Simulation summary

* TaSn₂Ba₃KO₁₀ in P4/mmm, tetragonal: r²SCAN net spin moment 0.0 μB per atom
* CrB2 in R-3m, (02-21) surface: r²SCAN electron work function 4.4 eV; vs lab value: CrB2 (P6/mmm): work function 3.36 eV (probably effective work function, thermionic emission)
* SnNi₁₁Zr₃₆N₁₂ in Pmm2, orthorhombic: r²SCAN V/N 16 Å3/atom
* θ-Al2O3 in C2/m: HSE06 (on a learned potential's structures, which DFT didn't relax again where its forces were small, with any size correction from that potential's own relaxations, and in HSE06's lattice) (remark: here with no correction for the supercell's size) lowest barrier to long-range interstitial Cu migration with the HSE06 hybrid functional 0 eV
* Sr3Ag5 in R-3m: r2SCAN+rVV10 net spin moment 0.0 μB per atom
* (001) Mo₈Al₃N₁₆ surface in P2/m, monoclinic: r²SCAN electron work function 5.1 eV
* Cr₆ScLu₃O₂₄ in C2, monoclinic: r²SCAN G 31 GPa, elastic modulus 81 GPa
* Pb₂SeF₂ in I4/mmm, tetragonal: r2SCAN+rVV10 ρ 8.69 g/cm³, E_coh 3.89 eV per atom
* NbTaZnO₆ in Pbcn, orthorhombic: r²SCAN net spin moment 0.0 μB per atom
* V2SiO4 in Fd-3m: r2SCAN+U maximum local magnetic moment 2.14 μ_B, saturation magnetic polarisation Js 0.00 T, energy by which FM order is favored over the best competing order -350 meV per magnetic atom
* Al₃Li₃SbAsTe₂Br₂ in Pmm2, orthorhombic: r2SCAN+rVV10 net spin moment 0.0 μB per atom
* Zn₈Mg₃₀Li₂O₃₉ in Pmm2, orthorhombic: r²SCAN ρ 4.18 g/cm³, E_coh 4.85 eV per atom
* TlIn2O3(OH)3 in Pmn21: QSGW with the vertex fundamental gap from vertex-corrected quasiparticle self-consistent GW 3.80 eV, smallest direct gap in vertex-corrected quasiparticle self-consistent GW 3.88 eV
* SiS₂ in P4₂/nmc, tetragonal: r2SCAN+rVV10 V/N 21 Å3/atom; vs lab value: SiS2 (I-42d): volume 21.34 Å³/atom (diffraction)
* W₄As₃S₈ in P3̄, trigonal: vdW-DF-cx ρ 6.73 g/cm³, formation energy with respect to competing phases 24 meV/atom
* Li₆NaRbSi₈O₂₀ in P1, triclinic: r2SCAN+rVV10 V/N 13 Å3/atom
* Hg₃O₂Cl₂ in P2₁/c, monoclinic: r2SCAN+rVV10 G 10 GPa, elastic modulus 26 GPa
* (112̄0) RuRe₃Ti₅ surface in P3m1, trigonal: r²SCAN (remark: on (11−20), next to Ti) activation barrier Ea for dissociative adsorption of CH₄(g) calculated with the r2SCAN functional 0.33 eV, DFT-r2SCAN transition-state energy for bond cleavage in CH₄ 0.33 eV
* (103) La₂Sb surface in I4/mmm, tetragonal: r2SCAN+rVV10 electron work function 3.2 eV
* CsCo20As6 in Cmmm: r²SCAN ρ 8.12 g/cm³, formation energy with respect to competing phases 88 meV/atom, E_coh 4.21 eV per atom, D(EF) 0.55 per eV per atom
* Pd₄AsS₇ in P1, triclinic: r²SCAN net spin moment 0.0 μB per atom
* (001) ThLaCN surface in P4/nmm, tetragonal, slab: large: RPBE RPBE adsorption energy of H -0.19 eV
* Ti₁₁PdO₂₄ in P2, monoclinic: r2SCAN+U net spin moment 0.0 μB per atom
* NiBaO₂ in Cmcm, orthorhombic: r2SCAN+U ρ 6.03 g/cm³, formation energy with respect to competing phases 22 meV/atom